## Cs2Li2HfSe4 in C222, Rb substituting for Cs, 1 in 8
HSE06 results
calculated largest gap near E_F: 3.492 eV
calculated energy of the lowest unoccupied state relative to the highest occupied state: 3.492 eV

## Hg2Cd4Se5Te in P3m1, Zn substitutional on Cd (site 4 of 4), 1 in 16
HSE06 results
calculated largest gap near E_F: 0.401 eV
calculated energy of the lowest unoccupied state relative to the highest occupied state: 0.401 eV

## Y2SSe2 in Cmcm, Te substitutional on S, 1 in 6
DD-RSH-CAM results
calculated largest gap near E_F: 1.349 eV
calculated energy of the lowest unoccupied state relative to the highest occupied state: 1.349 eV

## Bi2Sr3S4Te2 in R-3m
HISS results
calculated largest gap near E_F: 1.756 eV
calculated energy of the lowest unoccupied state relative to the highest occupied state: 1.756 eV

## VNbW2O10 in P4mm
HSE06 results
remark: doubtful
calculated largest gap near E_F: 1.765 eV

## Cd3ZnSTe3 in Amm2
sX-LDA results
calculated largest gap near E_F: 0.540 eV
calculated energy of the lowest unoccupied state relative to the highest occupied state: 0.540 eV

## Ga2SSe2 in Cm, neutral vacancy on the Se sublattice (3-fold site), 30-atom cell
HSE06 results
calculated largest gap near E_F: 0.865 eV
calculated energy of the lowest unoccupied state relative to the highest occupied state: 0.865 eV

## In6Ga2PtO8 in Fm-3m
HISS results
calculated largest gap near E_F: 2.075 eV
calculated energy of the lowest unoccupied state relative to the highest occupied state: 2.075 eV

## InNbO4 in P2/c, Ag substituting for In, 1 in 4
HSE06 results
calculated largest gap near E_F: 2.424 eV
calculated energy of the lowest unoccupied state relative to the highest occupied state: 1.577 eV
net μ_spin per cell: 2 μ_B
largest single-site spin moment (m_max): 0.853 μ_B

## ZnHgSSe in Cm, Cl substitutional on S (next to 1 Hg and 3 Zn), 1 in 9
HSE06 results
calculated largest gap near E_F: 0.573 eV
calculated energy of the lowest unoccupied state relative to the highest occupied state: 0.000 eV

## MoAl2Sr3O9 in P-3m1
M06 results
remark: doubtful
calculated largest gap near E_F: 3.460 eV

## ilmenite-type zinc metatitanate, Ge substitutional on O, 1 in 24
r²SCAN results
remark: doubtful: the cells may differ in a second way, such as a distortion that only some of them made, so their differences needn't come from the stated change
calculated largest gap near E_F: 1.900 eV
calculated energy of the lowest unoccupied state relative to the highest occupied state: 0.827 eV
experimental value: undoped ZnTiO3 (R-3): band gap = 3.1 eV

## sodium manganate(VII) in P2_1/c, Re substitutional on Mn, 1 in 4
HSE06 results
calculated largest gap near E_F: 3.527 eV
calculated energy of the lowest unoccupied state relative to the highest occupied state: 3.527 eV

## Ba4SSe3 in Pmmm, Te substituting for Se (site 1 of 2), 16.7% Te
LDA results
calculated largest gap near E_F: 1.808 eV
calculated energy of the lowest unoccupied state relative to the highest occupied state: 1.808 eV

## 1T-stannic selenide, Zr substitutional on Sn, 1 in 9
r²SCAN+D3(BJ) results
calculated largest gap near E_F: 0.731 eV
calculated energy of the lowest unoccupied state relative to the highest occupied state: 0.731 eV
experimental value: SnSe2 (P-3m1): band gap = 1.03 eV (n-type)

## Ge3SiC4 in P-6m2
PBEsol+D3 results
calculated largest gap near E_F: 1.512 eV
calculated energy of the lowest unoccupied state relative to the highest occupied state: 1.512 eV

## Hf9Se2S16 in C2/m, middle pair
SCAN+rVV10 results
calculated largest gap near E_F: 1.334 eV
calculated energy of the lowest unoccupied state relative to the highest occupied state: 1.334 eV

## pseudolyonsite (copper(II) orthovanadate), Mn substitutional on Cu (site 1 of 2), 1 in 6
PBE0-1/3 results
remark: not the ground state; doubtful
calculated largest gap near E_F: 3.059 eV
experimental value: undoped Cu3V2O8 (phase not stated): band gap = 2.28 eV (hydrothermal sample, PVP-assisted)

## GeSi5 in R3, neutral vacancy on the Ge sublattice (site 2 of 2), 48-atom cell
r²SCAN0 results
remark: doubtful
calculated largest gap near E_F: 1.075 eV
calculated energy of the lowest unoccupied state relative to the highest occupied state: 1.075 eV
net μ_spin per cell: 0.000 μ_B

## Al2Ga3As5 in Cm
PBEsol+D3 results
calculated largest gap near E_F: 0.800 eV
calculated energy of the lowest unoccupied state relative to the highest occupied state: 0.800 eV
experimental value: Al0.40Ga0.60As (alloy, F-43m): band gap = 1.92 eV (film, 296 K, band-edge photoluminescence peak energy, composition by AES)

## CdZnS2 in F-43m
GGA-PBEsol results
calculated largest gap near E_F: 1.326 eV
calculated energy of the lowest unoccupied state relative to the highest occupied state: 1.326 eV

## Ga4PAs3 in Cm
LDA results
calculated largest gap near E_F: 0.567 eV
calculated energy of the lowest unoccupied state relative to the highest occupied state: 0.567 eV
experimental value: Ga4PAs3 (alloy, F-43m): band gap = 1.72 eV (film, photoluminescence)

## Pb6SeTe5 in Pmmm, neutral Pb vacancy (site 2 of 4), 24-atom cell
vdW-DF-cx results
calculated largest gap near E_F: 0.588 eV
calculated energy of the lowest unoccupied state relative to the highest occupied state: 0.000 eV

## cubic perovskite strontium metasilicate, Cd substitutional on Si, 1 in 8
HSE06 results
remark: doubtful
calculated largest gap near E_F: 2.070 eV

## ZnCd5S5Te in Cm, neutral vacancy on the S sublattice (site 3 of 5), 36-atom cell
DD-r²SCANH results
calculated largest gap near E_F: 2.304 eV
calculated energy of the lowest unoccupied state relative to the highest occupied state: 2.304 eV

## α-gallium monotelluride
r²SCAN+D3(BJ) results
calculated largest gap near E_F: 1.336 eV
calculated energy of the lowest unoccupied state relative to the highest occupied state: 1.336 eV
experimental value: band gap = 1.7 eV (monoclinic)

## PbCO2Cl in C2/m
evGW@r²SCAN results
calculated largest gap near E_F: 5.810 eV
calculated energy of the lowest unoccupied state relative to the highest occupied state: 5.810 eV

## chromium antimony trisulfide in Pnma, Br substitutional on S (next to 2 Cr and 1 Sb), 1 in 24
GAM results
remark: doubtful: the moment doesn't fit the electron count, so bands are partly filled on this k-mesh
calculated largest gap near E_F: 0.649 eV
calculated energy of the lowest unoccupied state relative to the highest occupied state: 0.000 eV
experimental value: undoped CrSbS3 (Pnma): band gap = 0.9 eV (resistivity against temperature)

## Ge5Si7 in P2, neutral Ge vacancy (site 2 of 3), 48-atom cell
HSE06 results
calculated largest gap near E_F: 0.318 eV
calculated energy of the lowest unoccupied state relative to the highest occupied state: 0.000 eV

## body-centered tetragonal niobium(IV) oxide in I4_1/a
LDA results
calculated largest gap near E_F: 0.332 eV
calculated energy of the lowest unoccupied state relative to the highest occupied state: 0.332 eV
experimental value: band gap = 0.88 eV

## In3Se2S in C2/m, Si substitutional on In (site 3 of 3), 1 in 18
r²SCAN+D3(BJ) results
calculated largest gap near E_F: 0.819 eV
calculated energy of the lowest unoccupied state relative to the highest occupied state: 0.000 eV

## ZrHf4Se10 in C2/m
HSE06+D3(BJ) results
calculated largest gap near E_F: 1.116 eV
calculated energy of the lowest unoccupied state relative to the highest occupied state: 1.116 eV